Computed values

| crystal | symmetry | system | method | remark | result | experiment |
|---|---|---|---|---|---|---|
| Cd4Mg2Se3STe2 | C2, monoclinic | - | GLLB-SC | - | calculated band gap 1.94 eV | - |
| hexagonal gallium(III) phosphide | - | +3% (11-20) biaxial strain | r²SCAN | - | volume 21.2 Å³/atom | unstrained GaP (F-43m): volume 20.24 Å³/atom (diffraction) |
| TaNi2Si2 (tantalum nickel silicide) | I4/mmm, tetragonal | under an applied pressure of 10 GPa | SevenNet-0 (machine-learned potential) | - | frequency of the lowest Γ-point optical mode (negative values denote imaginary frequencies) 99.46 cm^-1 | - |
| intermetallic SrAu2ZnGa | I-4m2, tetragonal | - | PET-OMat-S (machine-learned potential) | - | ΔEf -0.56 eV/atom | - |
| AgCuAsO4 | I-4 | - | r2SCAN-L | doubtful: the gap is so narrow that the bands may be inverted | electron band mass 2.13 m0 | - |
| Ti3Ir2NiSi3 (titanium iridium nickel silicide) | P-62m, hexagonal | - | WC | - | calculated band gap 0.00 eV | - |
| strontium thioaluminate | I422, tetragonal | - | SG4 | - | calculated Eg^dir 3.842 eV | - |
| epsilon-Cu3Sn | Pmmn | - | r²SCAN | - | average DOS within approximately ±0.2 eV of the Fermi level 0.257 states/eV per atom | - |